First-principles data

At the r2SCAN level, KCuZnTe2 in No. 119 shows an average volume per atom of 27.3 Å³/atom.
At the HSE06 level, Ba3In2O5Te in No. 123 shows a calculated direct band gap of 0.69 eV, a volumetric mass density of 6.51 g/cm3 and a formation energy with respect to competing phases of 1 meV atom⁻¹.
At the r²SCAN+D4 level, (C2H6SBr)2(TeBr6) in No. 14 shows a calculated E_gap of 2.09 eV.
According to r2SCAN, CaAl2O4 in P21/m has an average volume per atom of 10.3 Å³/atom. In the lab, CaAl2O4 (P21/c) shows a volume of 12.76 Å³/atom (diffraction).
At the PBE level, CrB2 in R-3m shows a magnetic moment per atom of 0.00 μ_B/atom.
According to r2SCAN, pyrochlore AgSbO3 has an O p-orbital contribution to the top of the valence band of 47 % and a VB-edge orbital contribution from Ag(d) of 51 %.
According to PBE, Hf2NiCu in Pm (no spin) has an average volume per atom of 16.8 Å³/atom.
According to an optimally tuned hybrid (PBE-based), BaPa2O6 in No. 164 has an optimally tuned short-range exact-exchange fraction of 24.3 % and a position variance ⟨r²⟩ − ⟨r⟩² of the tuning Wannier function of 1.47 Å².
According to PBE force theorem, Ni2PdO3 in P-3m1 (transition: Néel) has a paramagnetic Curie temperature θp (force theorem) of -451 K, a magnon bandwidth from the magnetic force theorem of 453 meV and a spin-wave velocity (magnetic force theorem) of 125.6 km s⁻¹.
At the r2SCAN level, Na2Pd3O7 in No. 12 shows a volumetric mass density of 5.24 g/cm3 and an E_coh of 3.67 eV per atom.
At the r2SCAN level, RbReF5 in No. 12 shows a volumetric mass density of 5.47 g/cm3, a formation energy with respect to competing phases of 52 meV atom⁻¹ and an E_coh of 4.37 eV per atom.
According to r2SCAN, Ra9Pr4W11O48 in No. 1 has an average volume per atom of 17.0 Å³/atom.
According to PBEsol, Ta4V2N3 in No. 12 has an average volume per atom of 12.2 Å³/atom.
According to r2SCAN, LiPd2F5 in No. 15 has a calculated E_gap of 0.16 eV.
At the PBEsol level, Eu2NBr in No. 194 shows an energy to promote an f electron to empty band states (Hubbard-I limit) of 0.6 eV.
At the r2SCAN level, matlockite-type SrBrF shows a modulus of rigidity (G) of 23 GPa and an elastic modulus of 58 GPa.
According to a constant relaxation time in r²SCAN with spin-orbit coupling, AgBiSe2 in No. 164 (temperature: 300, doping: 20) has a Seebeck coefficient at 300 K and an electron concentration of 10²⁰ cm⁻³ in the constant relaxation time approximation of -72 μV/K and a S (p-type, 10²⁰ cm⁻³, 300 K, constant τ) of 212 μV/K.
According to HSE06, KCu3Te2 in C2/m has a calculated direct band gap of 1.36 eV.
At the r²SCAN+U level, KMn2O4 in No. 2 shows a formation energy of -1.97 eV per atom.
At the r2SCAN level, LiRe2O6 in No. 71 shows a calculated E_gap of 0.00 eV.
According to r²SCAN+rVV10, AgCrSe2 in R-3m has a B0 of 81 GPa. As measured, AgCrSe2 (R3m) has a bulk modulus of 57.8 GPa (roughly, at room temperature, from ultrasonic speeds of sound).
At the DD-RSH-CAM with spin-orbit coupling level, CuBS2 in No. 122 shows a calculated E_gap of 3.11 eV. As measured, it has an optical gap of 3.61 eV (at an unstated temperature, by diffuse reflectance, on a powder).
At the r2SCAN level, LiNiRhGa4 in No. 123 shows a formation energy of -0.49 eV per atom.
According to a learned potential, on a structure that the potential relaxed and DFT didn't, Sm5CuBi3 in No. 62 has a mean atomic volume of the structure optimised with a machine-learned potential and not with DFT of 29.10 Å³/atom, a MLIP formation energy (MLIP-relaxed structure, no DFT relaxation) of -0.788 eV per atom and an energy relative to competing phases from a machine-learning potential, on a geometry optimized with the potential but not with DFT of 62 meV atom⁻¹.
According to r2SCAN, Ta6Ga2CN in Fm-3m has a calculated E_gap of 0.00 eV.
According to r2SCAN, Li2LaCu4 in No. 139 has a volumetric mass density of 6.04 g/cm3, a formation energy with respect to competing phases of 35 meV atom⁻¹, an E_coh of 3.31 eV per atom and a density of states at the Fermi level of 0.58 per eV per atom.
At the r²SCANh level, wolframite-type GaTaO4 in No. 13 shows an average volume per atom of 10.5 Å³/atom.
According to r²SCAN+rVV10, CsCo2Se2 in I4/mmm has a volumetric mass density of 5.97 g/cm3, a formation energy with respect to competing phases of 58 meV atom⁻¹, an E_coh of 3.85 eV per atom and a density of states at the Fermi level of 0.50 per eV per atom.
According to PBEsol, CrBe4Al in P3m1 has a magnetic moment per atom of 0.15 μ_B/atom.
At the r2SCAN level, NaLaSnS4 in No. 91 shows a formation energy of -1.38 eV per atom.
At the HSE06 level, LiBaSF in No. 63 shows an average volume per atom of 19.5 Å³/atom.
According to PBE, Dy2PdPt3In2 in No. 160 (remark: 4f moments left out) has a magnetic moment per atom of 0.00 μ_B/atom.